Simulation summary

monoclinic Co3IrGe4 (space group Pm)
functional: PET-OMat-S (machine-learned potential)
remark: doubtful: it relaxed to a cell whose proportions differ from the given one's by over 8%
G_Hill: 53.84 GPa
modulus of elasticity (Hill average): 144.7 GPa
maximum zone-centre phonon frequency ω_max of the modelled cell: 284.4 cm^-1
mixing enthalpy with respect to Pnma CoGe and Pnma IrGe: 5.250 meV/atom
Poisson's ratio from the Hill-averaged bulk and shear moduli: 0.344
longitudinal wave velocity of the polycrystalline aggregate: 4.817 km s⁻¹

rhombohedral BaPt3 (space group R-3m), -4.5% uniaxial deformation along [11-20], cell otherwise fixed
functional: HSE
calculated VBM–CBM gap: 0.00 eV

monoclinic CaMg3SnN4 (space group Cm)
functional: GGA-PBEsol
E_f: -0.65 eV per atom

monoclinic K2HfCl2Br4 (space group C2/m)
functional: r²SCAN
E_f: -2.06 eV per atom

orthorhombic GaIn3Sb3As (space group Pmm2)
functional: GGA-PBEsol
lowest zone-center optical phonon frequency (negative if imaginary): 34.22 cm^-1

cubic Ba2ZrSnO6 (space group Fm-3m), external pressure of 4.5 GPa
functional: r²SCAN+rVV10
mean atomic volume: 14.0 Å3/atom

trigonal BaSi2, external pressure of 2 GPa
functional: TM
remark: doubtful
avg. Fermi velocity vF: 5.834 10⁵ m/s

rhombohedral Cs3K2AgSb2 (space group R-3m), (0001)-plane biaxial strain: -3%
functional: GGA-PBEsol
mean atomic volume: 38.0 Å3/atom

MgZnHfO4 (space group Cm)
functional: GGA-PBEsol
longitudinal wave velocity of the polycrystalline aggregate: 5.947 km s⁻¹
S-wave velocity of the polycrystalline material: 2.962 km s⁻¹
Debye temperature from elastic constants: 422.8 K

hexagonal Al2Ge (space group P63/mmc)
functional: r²SCAN+D3(BJ)
mean atomic volume: 21.9 Å3/atom

trigonal SrAg2S2 (space group P-3m1)
functional: GGA-PBEsol
bulk modulus: 66 GPa

monoclinic Cd5HgSe2Te4 (space group C2)
functional: PBE0
remark: doubtful: it includes the strain energy of another functional's geometry
mixing enthalpy with respect to I-4m2 Hg3SeTe2 and I-4m2 Cd3SeTe2: 4.688 meV/atom

MgLaY (space group I4mm)
functional: GGA-PBEsol
mean atomic volume: 29.6 Å3/atom

monoclinic Li2RbPSe3S (space group Cm)
functional: TASK
hole effective mass (harmonic mean over directions): 1.341 m_e

rhombohedral Nb2V3Fe (space group R-3m), (0001)-plane biaxial strain: +3%
functional: HSE
E(ε) − E(0): 22.12 meV/atom
half-trace of the in-plane stress tensor (compression negative): 8.107 GPa

tetragonal AuZn2AlTe4 (space group I-42m), lattice fixed to that of AgZn2AlTe4
functional: r²SCAN
remark: without LO-TO splitting
maximum zone-center phonon frequency (no LO-TO splitting): 306 cm^-1

Na3Sr3P2Sb (space group P-62m)
functional: r²SCAN
E_f: -0.98 eV per atom

trigonal W2HfSi2C5 (space group P3m1)
functional: SCAN+rVV10
mean atomic volume: 12.3 Å3/atom

orthorhombic InAlB2Sb4 (space group Pmm2)
functional: BLYP
density of states within about 0.4 eV of the Fermi energy: 0.095 states/eV per atom

hexagonal SrHfCu4Al2 (space group P-6m2), lattice fixed to that of CaHfCu4Al2
functional: r²SCAN+SOC
density of states within about 0.2 eV of the Fermi energy: 0.455 states/eV per atom

tetragonal LiNi2P2 (space group I4/mmm), +4.5% biaxial strain in (001), no Poisson relaxation
functional: SG4
calculated VBM–CBM gap: 0.00 eV

tetragonal Nb2VRh (space group P4/mmm), (001)-plane biaxial strain: +3%
functional: GGA-PBEsol
mean atomic volume: 15.9 Å3/atom

orthorhombic ZnHfO3 (space group Amm2)
functional: GGA-PBEsol
remark: doubtful: two programs disagree under PBEsol; without LO-TO splitting
maximum zone-center phonon frequency (no LO-TO splitting): 781 cm^-1

trigonal HfZr2S2Se4 (space group P3m1), +1.5% biaxial strain in (0001), no Poisson relaxation
functional: HSE06+D3(BJ)
calculated smallest valence-to-conduction band gap at the same k-point: 1.646 eV
E(ε) − E(0): 5.139 meV/atom
half-trace of the in-plane stress tensor (compression negative): 2.311 GPa

cubic Mg3Ga (space group Pm-3m)
functional: optPBE-vdW
E_f: -0.08 eV per atom

monoclinic Cs4Bi3SbN4 (space group Cm)
functional: HSE
remark: doubtful: it relaxed to a cell whose proportions differ from the given one's by over 8%
density of states within about 0.4 eV of the Fermi energy: 0.574 states/eV per atom
mixing enthalpy with respect to C2/m CsBiN and C2/m CsSbN: -0.332 meV/atom

orthorhombic MgRhZn (space group Amm2), (100)-plane biaxial strain: +1%
functional: r²SCAN
mean atomic volume: 14.8 Å3/atom

trigonal Ag2ThBr6 (space group P-31m)
functional: r²SCAN+D3(BJ)
remark: doubtful
average electron effective mass: 0.42 m_e

PdTe (space group P42/mmc)
functional: rev-vdW-DF2
density of states within about 0.2 eV of the Fermi energy: 0.267 states/eV per atom
avg. Fermi velocity vF: 4.561 10⁵ m/s

ZnGeO3 ilmenite, (11-20)-plane biaxial strain: +3%
functional: r²SCAN
remark: doubtful: a label or description may not fit the structure that was computed
mean atomic volume: 10.2 Å3/atom

rhombohedral BaZrO3 (space group R-3c)
functional: MS-PBEl
mean atomic volume: 15.1 Å3/atom
observed: BaZrO3 (Pm-3m): volume = 14.73 Å³/atom (diffraction)

tetragonal Ba2LaNbO6 (space group I4/m), uniaxially strained by -0.8% along [100]
functional: r²SCAN
E(ε) − E(0): 0.414 meV/atom
stress along the uniaxial loading direction (positive for tension): -1.032 GPa